Simulation summary

compound	symmetry	system	theory	remark	EA [eV]	measured
GaS	R-3m	sheet, 2 layers	r2SCAN+rVV10	-	3.62	-
α-LiFeO2-type LiInO2(001)	-	4.8 Å thin film	HSE06@PBE	-	4.47	-
Al2AsSb	P3m1	(11-20) surface, 8.4 Å film	PBEsol	-	3.90	-
CdHgSTe	R3m	(11-20) surface, 6.6 Å film	LDA	-	4.34	-
AlBNP(11-20)	P3m1, trigonal	11.1 Å thin film	r²SCAN	-	3.25	-
B1 SrTe(110)	-	9.4 Å thin film	PBEsol	-	2.65	SrTe (Fm-3m): electron affinity = 2.4 eV (temperature dependence of conductivity and thermionic emission)
Sb2S3	R-3m, rhombohedral	two-dimensional structure, 2 layers thick	r2SCAN+rVV10	-	5.09	-
ordered Ga0.5Al0.5N(11-20)	P3m1, trigonal	4.7 Å thin film	PBEsol	-	3.90	-
Na2BiSbO4	C2	(100) surface, 11.8 Å film	PBE+D3	-	3.88	-
ordered Zr0.5Ti0.5S2(010)	P21/m, monoclinic	5.5 Å thin film	PBE	-	5.60	-
quartz-type GeO2(0001)	-	9.5 Å thin film	PBEsol	-	4.75	-
bismuth antimonide BiSb	R3m, rhombohedral	(11-20) surface, 8.9 Å thin film	PBE	-	4.18	-
GeSi2(11-20)	P3m1, trigonal	7.8-Å-thick slab passivated with hydrogen	HSE06	-	3.21	-
rock-salt NaCl	Fm-3m	(001) surface, 14.0 Å film	HSE06@PBE	-	1.34	NaCl (Fm-3m): electron affinity = 0.5 eV
LiI	P63mc	(10-10) surface, 15.8 Å film	PBE+D2	-	2.21	LiI (Fm-3m): electron affinity = 1.4 eV
GaInO3	R-3	(0001) surface, 4.7 Å film	PBEsol	-	3.97	-
PtS2	P-3m1	sheet, 4 layers	PBE+D3(BJ)	-	4.93	-
zinc-blende SiGe	F-43m	(110) surface, 21.8 Å film, hydrogen-capped	optB86b-vdW	-	3.76	-
indium aluminum nitride In2AlN3	Imm2, orthorhombic	(010) surface, 5.1 Å thin film	PBEsol	-	4.51	-
ordered GeSb2Se0.5Te3.5	Cm, monoclinic	two-dimensional structure, 1-layer	rVV10	doubtful	4.54	-
SrCaH4	Pmc21	(010) surface, 20.8 Å film	HSE06+D3(BJ)	-	1.00	-
Sb6Se2Te7	C2/m, monoclinic	two-dimensional structure, 1-layer	rev-vdW-DF2	-	4.60	-
beta-Si3N4(0001)	P63/m, hexagonal	4.4 Å thin film	LDA	-	4.88	Si3N4 (amorphous): electron affinity = 2.1 eV
NaCl-type SnSe(110)	-	8.4 Å thin film	rev-vdW-DF2	-	4.02	SnSe (orthorhombic (GeS-type, Pnma)): electron affinity = 4.03 eV ((100) face, photoemission plus optical absorption)